Q: What does PBEsol give for monoclinic NaHS (sodium hydrogen sulfide) (P2$_{1}$/m, monoclinic)?
A: The volume is 16.4 Å³/atom.

Task: estimate the r2SCAN result for orthorhombic B$_{4}$P$_{2}$AsSb (Pmm2, orthorhombic).
Answer: volume 13.6 Å³/atom

Q: What does PBE give for triclinic ordered Sn$_{0.25}$Ge$_{0.5}$Si$_{0.25}$O$_{2}$ (P$\bar{1}$, triclinic)?
A: The volume is 10.2 Å³/atom.

Q: What does r2SCAN give for orthorhombic ordered Mg$_{0.5}$Hg$_{0.5}$S$_{0.25}$Te$_{0.75}$ (Pmm2, orthorhombic)?
A: The volume is 31.8 Å³/atom.

Q: What does SevenNet-0+D3(BJ) (machine-learned potential) give for monoclinic ScAl$_{5}$N$_{6}$ (C2/m, monoclinic)?
A: The volume is 8.7 Å³/atom.

Task: estimate the rev-vdW-DF2 result for trigonal Pt$_{3}$Se$_{4}$Te$_{2}$ (P3m1, trigonal).
Answer: volume 21.9 Å³/atom

Task: estimate the PBEsol result for rhombohedral AgBiPI (R3m, rhombohedral).
Answer: volume 25.7 Å³/atom

Task: estimate the PBEsol result for L10 CuNi (P4/mmm, tetragonal).
Answer: volume 10.8 Å³/atom

Task: estimate the PBEsol result for B2 NiMn (Pm$\bar{3}$m, cubic).
Answer: volume 11.8 Å³/atom
Experiment gives it a volume of 13.23 Å³/atom (diffraction).

Task: estimate the PBE result for orthorhombic ordered Nb$_{0.5}$Ta$_{0.5}$Si (Amm2, orthorhombic).
Answer: volume 16.1 Å³/atom

Q: What does PET-OMAD-S (machine-learned potential) give for GeSc2SeTe2S (Imm2)?
A: The volume is 24.9 Å³/atom.

Q: What does PBE give for tetragonal Ba$_{2}$F$_{2}$ICl (P4mm, tetragonal)?
A: The volume is 27.3 Å³/atom.

Q: What does PET-OMAD-S (machine-learned potential) give for orthorhombic AgCu$_{2}$Sn (Pmn2$_{1}$, orthorhombic)?
A: The volume is 15.3 Å³/atom.

Task: estimate the PET-OMat-S (machine-learned potential) result for orthorhombic PtNiSi$_{2}$ (Pmn2$_{1}$, orthorhombic).
Answer: volume 13.8 Å³/atom

Task: estimate the SCAN result for Al3BiO6 (R3).
Answer: volume 9.9 Å³/atom

Q: What does r2SCAN give for CoRuNi3Si10 (Imm2)?
A: The volume is 13.2 Å³/atom.

Q: What does PBE give for FeYAsS (P4/nmm)?
A: The volume is 19.8 Å³/atom.

Task: estimate the PBEsol result for trigonal MoWCSi (P31m, trigonal).
Answer: volume 12.4 Å³/atom

Task: estimate the SevenNet-l3i5 (machine-learned potential) result for tetragonal CsSeO$_{4}$ (I4$_{1}$/amd, tetragonal).
Answer: volume 21.6 Å³/atom

Task: estimate the PBE result for orthorhombic Ta$_{4}$CuPt$_{3}$Al$_{8}$ (Immm, orthorhombic).
Answer: volume 15.8 Å³/atom

Q: What does r²SCAN+D3(BJ) give for orthorhombic ordered LaMg$_{2.5}$Cd$_{1.5}$ (C222, orthorhombic)?
A: The volume is 25.6 Å³/atom.

Q: What does PET-MAD-S 1.6 (machine-learned potential) give for ScInAlN3 (P3m1)?
A: The volume is 10.7 Å³/atom.

Q: What does PBEsol give for tetragonal Nb$_{2}$RuPt (P4/mmm, tetragonal)?
A: The volume is 15.7 Å³/atom.

Q: What does rev-vdW-DF2 give for rhombohedral GeSb$_{2}$SeTe$_{3}$ (R3m, rhombohedral)?
A: The volume is 29.8 Å³/atom.